AsAl₂BN₄ (Cm, monoclinic), pressure: 6 GPa | GGA-PBEsol | longest Al bond length in the first coordination shell: 1.913 Å | ΔV/V0: -2.992 %
lead hafnium tin oxide (Pb₂HfSnO₆) (Pmm2, orthorhombic) | GGA-PBEsol | E_form: -2.01 eV atom⁻¹
hafnium zirconium titanium nitride (Hf₂Zr₃TiN₆) (Cm, monoclinic) | PET-MAD-S 1.6 (machine-learned potential) (remark: without LO-TO splitting) | highest optical phonon frequency at Γ: 541 cm-1
BiSbSeTe₂, 2D slab | GGA-PBE (remark: doubtful) | ionisation energy: 5.07 eV
orthorhombic platinum silicide | WC | electronic density of states near the Fermi level (within about 0.2 eV): 0.232 states/eV per atom
Ag (Fm-3m) | GFN1-xTB (tight binding) | volume per atom: 18.9 Å³ per atom; vs experimental value: volume = 17.06 Å³/atom (diffraction)
Tl₃Br₂I (P-6m2, hexagonal), uniaxial [0001] strain of +1%, laterally clamped | GGA-PBEsol | theoretical band gap: 1.66 eV
ZrNI (R-3m), -1% biaxial strain in the (0001) plane | r2SCAN+rVV10 | hole conductivity effective mass (directional harmonic mean): 0.600 m_0 | strain energy: 3.126 meV per atom | mean in-plane stress (negative in compression): -2.296 GPa